Within DFT (LDA), Zn4Ta2O9 [P-3c1] (+1% biaxial strain in the (10-10) plane) is found to have an average electron effective mass of 0.50 m₀.

Ni6SbS2 [I4mm] was studied in DFT (LDA), where its average volume per atom equals 12.5 Å3/atom.

InBeN [Cmce] was studied in DFT-PBEsol, where its average volume per atom equals 13.2 Å3/atom.

Within revPBE+D3(BJ), Mg3SSe2 [I-4m2] (remark: doubtful) is found to have a hole effective mass (harmonic mean over directions) of 0.649 m₀.

Within DFT-PBE, Pb3Ta2O8 [C2] is found to have a calculated energy band gap of 3.06 eV.

Within LAK, fcc Cu is found to have an elastic stiffness c44 of 96.33 GPa, a Poisson's ratio from the Hill-averaged bulk and shear moduli of 0.333, a vL (polycrystal) of 4.969 km s⁻¹, a shear sound speed (polycrystalline) of 2.487 km s⁻¹ and a θD^el of 361.1 K. Measurements on Cu (Fm-3m) find a C44 of 75.4 GPa (fcc), a Poisson's ratio of 0.346, a longitudinal speed of sound of 4660 m/s, or 4.66 km/s (ultrasonic), a transverse speed of sound of 2.26 km/s (293 K, isotropic solid) and a Debye temperature of 342 K (fcc, 0 K, calorimetric).

Within DFT-PBE, HfTiO4 [Pmmn] (under 5 GPa) is found to have a lattice parameter a of 3.458 Å, a cell parameter along the b axis of 3.499 Å, a unit-cell edge length c of 10.29 Å, a density of 7.744 g/cm³, a mean nearest-neighbour distance of 1.980 Å and a smallest first-neighbour distance of titanium of 1.942 Å. In experiments on HfTiO4 (Pbcn) at ambient pressure, the density is 7.21 g/cm³.

Fe2CoNi2 [I4mm] was studied in DFT-r2SCAN, where its density of states N(E) averaged over approximately EF ± 0.2 eV equals 0.838 states/eV per atom, its degree of spin polarisation around EF equals -67.53 % and its maximum site-projected spin moment equals 3.135 μB.

Within vdW-DF-cx, HfZr3Si4 [Pm] is found to have a density of states N(E) averaged over approximately EF ± 0.2 eV of 0.254 states/eV per atom.

Within DFT (LDA), CrFeCl4 [Cm] (ε_biax = -1.2% in the (001) plane) is found to have a net magnetization of 1.31 μ_B/atom.

Within DFT (LDA), anatase TiO2 (ε_biax = -3% in the (110) plane) (remark: without LO-TO splitting) is found to have a maximum zone-center phonon frequency (no LO-TO splitting) of 658 cm-1. Experiment gives unstrained TiO2 (anatase, I41/amd) a highest zone-centre phonon of 639 cm⁻¹ (powder, Raman).

AuNi3Sn4 [Pmma] was studied in PET-OMat-S (machine-learned potential) (remark: without LO-TO splitting), where its maximum zone-center phonon frequency (no LO-TO splitting) equals 237 cm-1.

Within DFT (LDA), SiC [P63/mmc] is found to have a ΔEf of 0.47 eV atom⁻¹. As measured, SiC (F-43m) has a formation enthalpy of -73.19 kJ/mol (298.15 K).

Within DFT-PBE, CaCd2As2 [P-3m1] (ε_biax = -0.5% in the (0001) plane) is found to have a calculated smallest direct gap of 0.217 eV.

cubic HfO2 [Fm-3m] was studied in GW (G₀W₀@PBE), where its calculated energy band gap equals 5.20 eV. Measurements on HfO2 (monoclinic, P21/c) find a band gap of 5.7 eV.

Within MACE-MPA-0 (machine-learned potential), Ni2InSb [Fm-3m] (under 4 GPa) is found to have an average volume per atom of 15.9 Å3/atom.